formula & space group & case & functional & volume [Å³/atom] & observed \\
\hline
hexagonal CO$_2$ & P6$_2$22, #180 & - & SevenNet-0 (machine-learned potential) & 8.3 & CO2 (Pa-3): volume 14.82 Å³/atom (150 K, diffraction) \\
delta′-NbN & - & started as P63/mmc & PET-OMAD-S (machine-learned potential) & 10.4 & volume 10.55 Å³/atom (diffraction) \\
cubic HgF & F$\bar{4}$3m, #216 & - & rev-vdW-DF2 & 22.2 & HgF (I4/mmm): volume 18.25 Å³/atom (diffraction) \\
rhombohedral ordered Ge$_{0.375}$Si$_{0.625}$ & R3m, #160 & - & PBE & 21.6 & - \\